tetragonal MgMnSe2 in P4/mmm, #123, at a pressure of 2.5 GPa by hybrid DFT (HSE06) (remark: not the ground state) => largest on-site spin moment 4.658 μ_B
monoclinic KLiMnO2 in C2/m, #12, ferromagnetic by PBEsol+SOC => largest on-site spin moment 4.226 μ_B, largest magnitude of the atomic orbital moment μL 0.002 μ_B
antifluorite K2ReCl6, uniaxial strain ∥ [001]: +3% by hybrid DFT (HSE06) (remark: not the ground state) => largest on-site spin moment 2.614 μ_B, energy relative to the unstrained structure 0.951 meV atom⁻¹, uniaxial stress σ (positive in tension) 0.442 GPa [lab value: unstrained K2ReCl6 (Fm-3m): ordered moment = 2.6 μB (for Re, 4.2 K)]
Ni3Fe2VO8 in R-3m by PBE+U => largest on-site spin moment 4.190 μ_B
monoclinic Ti5FeSn2O in Cm, #8 by hybrid DFT (HSE06) => largest on-site spin moment 3.133 μ_B
LuCo in Pm-3m by MS-PBEl => largest on-site spin moment 1.043 μ_B, ΔE relative to Cmcm -121.2 meV atom⁻¹
tetragonal RuTiTaO6 in P4_2nm, #102, -1% (001) biaxial strain by DFT (r2SCAN) => largest on-site spin moment 0.822 μ_B, energy relative to the unstrained structure 2.554 meV atom⁻¹, half-trace of the in-plane stress tensor (compression negative) -3.424 GPa
trigonal RbCrTe2O8 in P-3, #147 by LDA+U => largest on-site spin moment 2.799 μ_B
AmOCl, freestanding sheet by DFT (r2SCAN) => largest on-site spin moment 5.411 μ_B
triclinic Fe4P5O13 in P-1, #2 by DFT (r2SCAN) (remark: not the ground state) => largest on-site spin moment 4.000 μ_B
wurtzite MnS, at a pressure of 4.5 GPa by mBEEF (remark: not the ground state) => largest on-site spin moment 4.456 μ_B [lab value: MnS (wurtzite, P63mc) at ambient pressure: ordered moment = 5 μB (for Mn)]
trigonal Co2AsO6 in P-31m, #162 by hybrid DFT (HSE06) => largest on-site spin moment 0.191 μ_B
triclinic ZnCuMo2O8 in P-1, #2, at a pressure of 4 GPa by hybrid DFT (HSE06) => largest on-site spin moment 0.744 μ_B
rhombohedral ZnMn2TiO6 in R3, #146, -0.75% (0001) biaxial strain by r²SCAN+rVV10 => largest on-site spin moment 4.105 μ_B, energy relative to the unstrained structure 1.362 meV atom⁻¹, half-trace of the in-plane stress tensor (compression negative) -2.901 GPa
tetragonal CsRb2MnO4 in I-42m, #121, at a pressure of 0.5 GPa by AM05 => largest on-site spin moment 1.537 μ_B
tetragonal Cu2MnGeS4 in I-42m, #121 by DFT (r2SCAN) => largest on-site spin moment 4.323 μ_B [lab value: Cu2MnGeS4 (Pmn21): ordered moment = 4.3 μB (for Mn, neutron diffraction)]
orthorhombic Cr2Se2ClI in Pmm2, #25 by LDA+U => largest on-site spin moment 3.078 μ_B
PbFCl-type GdOCl by hybrid DFT (HSE06) => largest on-site spin moment 6.848 μ_B
orthorhombic K2CrSe2 in Ibam, #72 by hybrid DFT (HSE06) (remark: not the ground state; doubtful: it relaxed to a cell whose proportions differ from the given one's by over 8%) => largest on-site spin moment 3.661 μ_B
Na2PdNiO4 in P2/m, spins parallel by hybrid DFT (HSE06) => largest on-site spin moment 1.689 μ_B
weberite Na2NiCrF7 by DFT (r2SCAN) => largest on-site spin moment 2.883 μ_B
monoclinic LuCoGaO4 in Cm, #8, at a pressure of 12 GPa by DFT (r2SCAN) => largest on-site spin moment 2.470 μ_B
triclinic C12H10CuN12 in P-1, #2, -1.5% (001) biaxial strain by r²SCAN+D3(BJ) => largest on-site spin moment 0.678 μ_B, energy relative to the unstrained structure 0.389 meV atom⁻¹, half-trace of the in-plane stress tensor (compression negative) -0.406 GPa
triclinic FeGe2F6 in P-1, #2, -3% (001) biaxial strain by SCAN+rVV10 => largest on-site spin moment 3.711 μ_B
orthorhombic NiMoO4 in Cmcm, #63, ferromagnetic alignment by hybrid DFT (HSE06) => largest on-site spin moment 1.711 μ_B [lab value: NiMoO4 (C2/m): ordered moment = 1.62 μB (for Ni, 1.5 K, neutron powder diffraction)]
monoclinic BaMnBi2O8 in C2/m, #12 by PBE0 => largest on-site spin moment 2.920 μ_B
trigonal NaCrS2 in P-3m1, #164, same cell size and shape as NaRhS2 by r²SCAN-L => largest on-site spin moment 2.954 μ_B [lab value: unstrained NaCrS2 (O3-type layered, rhombohedral, R-3m): ordered moment = 3 μB (for Cr, quoted experimental value)]
C14H10Br4FeS9 in P-1, at 4 GPa by HSE06+D3(BJ) => largest on-site spin moment 3.934 μ_B
RbFeF6 in R-3m, spins parallel by EV93 => largest on-site spin moment 2.383 μ_B
monoclinic C14H24N2NiO15P4 in C2/c, #15, at a pressure of 1 GPa by mBEEF => largest on-site spin moment 1.679 μ_B
rhombohedral CsCrTe2 in R3m, #160, at a pressure of 1.5 GPa by DFT-PBEsol => largest on-site spin moment 3.041 μ_B, magnetocrystalline anisotropy energy (MAE, easy axis positive) 0.073 meV atom⁻¹, Ku 0.392 MJ/m³, orbital magnetic moment μL of the most magnetic species 0.038 μ_B
tetragonal Sr2Mn2OSe2F2 in I4/mmm, #139, antiferromagnetic order between adjacent (101) planes by DFT-PBEsol => largest on-site spin moment 3.970 μ_B, energy relative to the FM-initialized state -257.1 meV per Mn atom